{"formula": "rhombohedral GaLaO3", "sg": "R-3c", "xc": "WC", "volume per atom [Å³ per atom]": 12, "measured": "volume = 11.91 Å³/atom (diffraction)"}
{"formula": "SV", "sg": "Cm", "xc": "DFT (PBEsol)", "volume per atom [Å³ per atom]": 13, "measured": "SV (P63/mmc): volume = 14.21 Å³/atom (diffraction)"}
{"formula": "HfRuSn", "sg": "F-43m", "xc": "r2SCAN meta-GGA", "volume per atom [Å³ per atom]": 21}
{"formula": "high-temperature tetragonal NbO5P", "xc": "r²SCAN+rVV10", "volume per atom [Å³ per atom]": 12, "measured": "NbO5P (P4/n): volume = 11.97 Å³/atom (298 K, diffraction)"}